{"formula": "L12 ScAl₃", "xc": "r²SCAN", "remark": "doubtful", "electron-phonon coupling constant λ": 0.201}
{"formula": "cubic Be₅Pt", "sg": "F4̄3m", "case": "keeping the Be₅Co lattice", "xc": "LDA", "calculated smallest direct gap [eV]": 0.929}
{"formula": "fcc Ti", "xc": "optB86b-vdW", "density of states within about 0.2 eV of the Fermi level [states/eV per atom]": 1.685, "mean Fermi velocity [10⁵ m/s]": 3.507, "Drude plasma energy (mean over directions) [eV]": 5.959, "resistivity times mean free path, ρλ (mean over directions) [10⁻¹⁶ Ω m²]": 5.306, "expt.": "Ti (P63/mmc): plasma energy 2.52 eV (Drude fit by eye to infrared optical constants)"}
{"formula": "trigonal GaAlAs₂", "sg": "P3m1", "case": "under uniaxial strain of +2.4% in the [0001] direction", "xc": "LDA", "calculated smallest direct gap [eV]": 0.462}
{"formula": "hexagonal ZrNb₂C", "sg": "P6₃/mmc", "xc": "PBEsol", "volume [Å³ per atom]": 16.0}
{"formula": "cubic ZrCu₂Zn", "sg": "Fm3̄m", "xc": "LDA", "volume [Å³ per atom]": 13.9, "expt.": "volume 14.75 Å³/atom (diffraction)"}
{"formula": "cubic perovskite BaSnO₃", "case": "at a pressure of 10 GPa", "xc": "HSE06@PBE", "calculated band gap [eV]": 3.38, "expt.": "BaSnO3 (perovskite, Pm-3m) at ambient pressure: band gap 3.1 eV"}
{"formula": "AlB2-type VB2", "sg": "P6/mmm", "case": "at 10 GPa", "xc": "LDA", "volume [Å³ per atom]": 7.3, "expt.": "VB2 (P6/mmm) at ambient pressure: volume 7.82 Å³/atom (diffraction)"}
{"formula": "trigonal RuIrAgMo", "sg": "P3m1", "xc": "r²SCAN", "lowest optical phonon at the zone centre (negative if imaginary) [cm⁻¹]": 62.94}
{"formula": "rhombohedral Pb₃CdS₄", "sg": "R3̄m", "xc": "PET-OMAD-S (machine-learned potential)", "formation energy [eV per atom]": -0.54}
{"formula": "cubic MoAu", "sg": "Pm3̄m", "xc": "PBEsol", "density of states within about 0.4 eV of the Fermi level [states/eV per atom]": 1.376, "highest zone-centre vibration of the computed cell [cm⁻¹]": 121.5, "energy of mixing from Mo and Au in the Im-3m structure [meV/atom]": 554.5}
{"formula": "MgAgAs-type LuNiSb", "xc": "LDA", "calculated band gap [eV]": 0.22}